r2SCAN+D3(BJ)-ATM predicts that Bi₂NaO₆Sc (R3, No. 146) has a formation enthalpy of -1.9 eV atom⁻¹.
PBEsol predicts that Be₂LiNaP₂ (P3̄m1, No. 164) has a formation enthalpy of -0.5 eV atom⁻¹.
HSE06 predicts that K2PdSe2 (Cmc21) (remark: doubtful: it includes the strain energy of another functional's geometry) has a formation enthalpy of -1.0 eV atom⁻¹.
rSCAN predicts that HfSi (Cmcm, No. 63) (remark: doubtful: it includes the strain energy of another functional's geometry) has a formation enthalpy of -0.9 eV atom⁻¹. In the lab, HfSi (Pnma) shows a formation enthalpy of -142.26 kJ/mol.
PBEsol gives Lu₂NO (R3̄m, No. 166) a formation enthalpy of -2.5 eV atom⁻¹.
HSE06 gives La3C (R-3m) (remark: doubtful: it includes the strain energy of another functional's geometry) a formation enthalpy of 0.0 eV atom⁻¹.
MACE-MPA-0 (machine-learned potential) predicts that GePtSiTi (Pmn2₁, No. 31) has a formation enthalpy of -0.6 eV atom⁻¹.
PBEsol predicts that MgTaCu2 (Fm-3m) has a formation enthalpy of 0.1 eV atom⁻¹.
PBEsol predicts that Co₂Si (P6₃/mmc, No. 194) has a formation enthalpy of -0.5 eV atom⁻¹. Experiment gives Co2Si (Pnma) a formation enthalpy of -115 kJ/mol (298 K).
PBEsol gives Ba4CaSe5 (I4/mmm) a formation enthalpy of -2.0 eV atom⁻¹.
r2SCAN gives NbSi₄W (P4/nmm, No. 129) a formation enthalpy of -0.4 eV atom⁻¹.
r2SCAN+SOC predicts that Al₂Ga₃InSb₆ (Cm, No. 8) has a formation enthalpy of -0.2 eV atom⁻¹.
PBEsol gives MgAgO2 (Cmmm) a formation enthalpy of -1.4 eV atom⁻¹.
r2SCAN+SOC predicts that BeCd₄S₆Zn (Cm, No. 8) has a formation enthalpy of -0.9 eV atom⁻¹.
N12 gives AlAsSe₃ (C2/m, No. 12) (remark: doubtful: it includes the strain energy of another functional's geometry) a formation enthalpy of -0.4 eV atom⁻¹.
PBEsol predicts that LiScAuGa (F-43m) has a formation enthalpy of -0.7 eV atom⁻¹.
TM predicts that double perovskite AlNbO₆Sr₂ has a formation enthalpy of -3.2 eV atom⁻¹.
LDA gives Ag₂FeS₄Sn (Fmm2, No. 42) (remark: doubtful: it includes the strain energy of another functional's geometry) a formation enthalpy of -0.3 eV atom⁻¹. In the lab, Ag2FeS4Sn (I-42m) shows a formation enthalpy of -330.2 kJ/mol (298 K, solid-state EMF).
PET-MAD-S 1.6 (machine-learned potential) gives Mg₅S₂SeTe₂ (Imm2, No. 44) a formation enthalpy of -1.4 eV atom⁻¹.
r2SCAN predicts that H₆Mg₂Ru (Fm3̄m, No. 225) has a formation enthalpy of -0.4 eV atom⁻¹.
LDA gives Ba₂CrO₆Te (Fm3̄m, No. 225) (remark: doubtful: it includes the strain energy of another functional's geometry) a formation enthalpy of -2.4 eV atom⁻¹.
PBEsol gives GeTiZr (P4/nmm, No. 129) a formation enthalpy of -0.5 eV atom⁻¹.
PBEsol predicts that LaTi₂Zn₄ (I4/mmm, No. 139) has a formation enthalpy of -0.3 eV atom⁻¹.
optB86b-vdW gives CNb₃ (Cmcm, No. 63) (remark: doubtful: it includes the strain energy of another functional's geometry) a formation enthalpy of -0.2 eV atom⁻¹.